LaPdRuSn2 [I-4m2], -0.8% uniaxial strain along [001] by PBE -> mean transverse strain 0.372 %
Ag [Fm-3m] by r2SCAN -> density of states within about 0.2 eV of the Fermi level 0.258 states/eV per atom, mean Fermi velocity 14.68 10⁵ m/s, Drude plasma energy (mean over directions) 9.324 eV, resistivity times mean free path, ρλ (mean over directions) 8.509 10⁻¹⁶ Ω m² [measured: plasma energy = 9.2 eV (Drude fit with constant interband permittivity)]
EuGa4 [No. 139] by LAK -> net moment 1.4 μB per atom [measured: saturation moment per atom = 1.4 μB (BaAl4-type tetragonal, single crystal, in a saturating field, 2 K, isothermal magnetisation)]
CuP2SbSe6 [C2] by r2SCAN+rVV10 -> mean electron mass 0.60 electron masses